formula	space group	case	theory	remark	result	measured
RuCo2Ag	P3m1	at 3 GPa	GGA-PBEsol	without LO-TO splitting	highest zone-center phonon frequency 321 cm-1	-
CrC	Fm-3m	-0.8% biaxial strain in the (110) plane	optB88-vdW	-	density of states within about 0.2 eV of the Fermi level 0.971 states/eV per atom; mean Fermi velocity 2.532 10⁵ m/s; spin polarisation near the Fermi level 53.48 %; largest spin moment on one atom 1.489 μB	-
Na2PtP2	Cmcm	-	GGA-PBEsol	-	formation energy -0.45 eV/atom	-
SrMg2Ti2O7	Imm2	-3% uniaxial strain along [100]	GGA-PBEsol	-	static dielectric constant 53.7	-
CdTiO3	R3c	on the lattice of MgTiO3	GGA-PBEsol	without LO-TO splitting	highest zone-center phonon frequency 879 cm-1	unstrained CdTiO3 (R-3): highest zone-centre phonon = 694 cm⁻¹ (powder, Raman spectroscopy)
Co2Ni4Pt3	C2/m	-	GGA-PBEsol	-	volume 12.3 Å³/atom	-
SrRhGa	P4/nmm	-	GGA-PBEsol	doubtful	phonon-limited resistivity at 300 K 47.9 μΩ cm	-
ordered SrRu2GeAs0.5P0.5	Amm2	-2% biaxial strain in the (100) plane	GGA-PBEsol	-	density of states within about 0.2 eV of the Fermi level 0.445 states/eV per atom; energy relative to the unstrained cell 10.15 meV/atom; mean in-plane stress, positive in tension -4.688 GPa	-
YPt6B2	P6/mmm	on the lattice of CaPt6B2	HSE12s	-	density of states within about 0.2 eV of the Fermi level 0.228 states/eV per atom	-
PbCd3S4	Cm	+1% biaxial strain in the (100) plane	MACE-MPA-0 (machine-learned potential)	-	energy relative to the unstrained cell 0.998 meV/atom; mean in-plane stress, positive in tension 0.572 GPa	-
SrZn4S5	C2/m	-	HSE	-	calculated band gap 2.12 eV	-
MgPtCu2	P4/mmm	-	GGA-PBEsol	-	density of states within about 0.2 eV of the Fermi level 0.209 states/eV per atom; mean Fermi velocity 8.544 10⁵ m/s; shear modulus (Hill average) 68.67 GPa; Young's modulus (Hill average) 178.7 GPa; elastic constant C11 208.8 GPa; elastic constant C12 114.1 GPa	-
Mg4NiRh	Cmmm	-	DFT-LDA	-	volume 16.2 Å³/atom	-
hcp Cu	P63/mmc	-	HSE	-	volume 12.0 Å³/atom	Cu (Fm-3m): volume = 11.83 Å³/atom (diffraction)
K3AlP2	Ibam	-	r²SCAN	-	longest distance from K to its first shell of neighbours 3.842 Å	-
ordered Mg0.6Zn0.3Cd0.1	Cm	-	HSEsol	-	volume 20.0 Å³/atom	-
Li2ZnBr4	P-42m	-	DFT-LDA	-	formation energy -1.50 eV/atom	-
Mg4CoPt3Sb4	P-43m	-	r²SCAN+rVV10	doubtful: it includes the strain energy of another functional's geometry	formation energy -0.62 eV/atom	-
Na2Li2SnO4	C2/m	+1.5% uniaxial strain along [100]	GGA-PBEsol	-	static dielectric constant 7.9	-
Ti3C	R-3c	on the lattice of Ti3O	r²SCAN	-	density of states within about 0.2 eV of the Fermi level 0.682 states/eV per atom	-
ordered Cd0.75Zn0.25Te0.75S0.25	Pmm2	+1% uniaxial strain along [001]	r²SCAN	-	lowest optical phonon at the zone centre (negative if imaginary) 31.26 cm⁻¹	-
Mg2Rh6C	Fm-3m	-	r²SCAN	-	phonon-limited resistivity at 300 K 15.9 μΩ cm	-
W2CrMo3	Amm2	-	rev-vdW-DF2	doubtful: it includes the strain energy of another functional's geometry	energy of mixing from WCr2 and WMo2 in the I4/mmm structure 34.30 meV/atom	-
RhGaS	Pmn2_1	+2% uniaxial strain along [010]	AM05	-	energy relative to the unstrained cell 3.462 meV/atom; uniaxial stress, positive in tension 3.439 GPa	-